* UGe2 (Cmmm), under biaxial strain of +1.5% in the (100) plane: DFT (r2SCAN) near-Fermi-level density of states (DOS, window half-width ≈ 0.2 eV) 0.994 states/eV per atom, spin polarisation in the vicinity of the Fermi level 47.31 %, max. atomic spin moment m_s 1.932 μB; vs experiment: unstrained UGe2 (orthorhombic, Cmmm): ordered moment 1.48 μB (for U)
* YNiSb (F-43m), under biaxial strain of +1.6% in the (001) plane: hybrid DFT (HSE06) theoretical E_g (direct) 1.405 eV
* Mn3Co4Pt (P-4m2): DFT (r2SCAN) (remark: doubtful) near-Fermi-level density of states (DOS, window half-width ≈ 0.2 eV) 0.511 states/eV per atom, spin polarisation in the vicinity of the Fermi level -13.59 %, max. atomic spin moment m_s 3.485 μB
* SrGeP2O8 (C2/m): DD-r²SCANH theoretical E_g (direct) 8.804 eV, median photon energy hν for optical transitions 16.92 eV